Q: What does PBE0 give for tetragonal Cu2Sb in P4/nmm, tetragonal?
A: The lattice constant a is 3.997 Å and the lattice constant c is 6.161 Å.
In experiments on it, a = 4.001, c = 6.104 Å (diffraction).

Task: estimate the optB86b-vdW result for ICl in P21/c.
Answer: volume 33.2 Å³ per atom
In experiments on it, the volume is 35.72 Å³/atom (diffraction).

Task: estimate the vdW-DF-cx result for MgZn2-type GdRu2.
Answer: net magnetic moment 2.28 μB per atom
Measurements on it find a saturation moment per atom of 2.1 μB (MgZn2 type, 0 K).

Task: estimate the r²SCANh result for monoclinic OsO4 in C2/c, monoclinic.
Answer: volume 16.2 Å³ per atom
When OsO4 (C2) is measured, the volume is 16.43 Å³/atom (diffraction).

Task: estimate the HSEsol result for bixbyite-type Tm2S3.
Answer: volume 23.7 Å³ per atom
In the lab, it shows a volume of 24.35 Å³/atom (diffraction).

Task: estimate the BLYP result for tetragonal CeC2 in I4/mmm, tetragonal.
Answer: formation energy -0.28 eV per atom
When it is measured, the formation enthalpy is -76.21 kJ/mol, or -0.2633 eV/atom (298 K, direct synthesis calorimetry).

Task: estimate the PBE0 result for TmPO4 in I41/amd.
Answer: elastic constant C33 400 GPa, elastic constant C44 84.8 GPa and elastic constant C66 23.2 GPa
Measurements on it find a C44 of 67 GPa (zircon, earlier measurement) and a C66 of 16 GPa (zircon, earlier measurement).

Task: estimate the r²SCAN+rVV10 result for cubic InTe in Fm-3m, cubic.
Answer: volume 29.6 Å³ per atom
As measured, InTe (Fm-3m) has a volume of 29.22 Å³/atom (diffraction).

Task: estimate the HSE06+D3 result for Mg2GeSe4 in Pnma.
Answer: volume 22.7 Å³ per atom

Task: estimate the rev-vdW-DF2 result for rock-salt PbSe in Fm-3m.
Answer: elastic constant C33 131 GPa, elastic constant C44 16.7 GPa and elastic constant C66 16.7 GPa
When it is measured, the C44 is 15.53 GPa (cubic, single crystal, 298 K).

Task: estimate the revPBE+D3 result for β-GeS2.
Answer: formation energy -0.34 eV per atom
Experiment gives GeS2 (P21/c) a formation enthalpy of -125 kJ/mol, or -0.431 eV per atom (at 298 K, by fluorine bomb calorimetry).

Q: What does PBE0 give for cubic ZrTe3O8 in Ia-3, cubic?
A: The calculated band gap is 5.91 eV.